Simulation summary

Within DFT (r2SCAN), zinc-blende GaAs (F-43m, cubic) is found to have a volume of 22.9 Å³ per atom. In experiments on it, the volume is 22.59 Å³/atom (diffraction).

Ni₆Co₃Ru₂Fe (Cm, monoclinic) was studied in DFT (PBEsol), where its volume equals 11.0 Å³ per atom.

ZnGaPS (R3m) was studied in PET-MAD-S 1.6+D3(BJ) (machine-learned potential), where its volume equals 19.7 Å³ per atom.

Within DFT (PBE), Ti₂PbSrO₆ (Fm-3m, cubic) is found to have a volume of 12.4 Å³ per atom.

Within DFT (PBEsol), ZnMgSe₂ (P3m1, trigonal) is found to have a volume of 24.3 Å³ per atom.

Ru₂BiTiO₆ (R3, rhombohedral) was studied in DFT (PBE), where its volume equals 12.0 Å³ per atom.

HgMgSe₂ (R3m, rhombohedral) was studied in AM05, where its volume equals 28.2 Å³ per atom.

Al3PAs2 (I-4m2) was studied in SevenNet-0 (machine-learned potential), where its volume equals 22.5 Å³ per atom.

Within DFT (PBEsol), Ca6SnGeO2 (Fm-3m) is found to have a volume of 21.2 Å³ per atom.

B2 MgAg (Pm-3m) was studied in PBE+D4, where its volume equals 18.2 Å³ per atom. In experiments on it, the volume is 16.85 Å³/atom (diffraction).

Zn₃CdMgSe₅ (R3m, rhombohedral) was studied in DFT (PBEsol), where its volume equals 24.3 Å³ per atom.

Hf4ZrSe10 (C2/m) was studied in PBE+D3(BJ), where its volume equals 24.3 Å³ per atom.

AlGaN₂ (R-3m, rhombohedral) was studied in PET-OMAD-S (machine-learned potential), where its volume equals 8.9 Å³ per atom.

Al₆P₃Sb₂As (C2, monoclinic) was studied in PET-OMAD-S (machine-learned potential), where its volume equals 23.5 Å³ per atom.

Within DFT (PBEsol), CuNiCo₂ (I4/mmm, tetragonal) is found to have a volume of 10.7 Å³ per atom.

Within DFT (PBE), Ga₅AlIn₂O₁₂ (P1, triclinic) is found to have a volume of 11.7 Å³ per atom.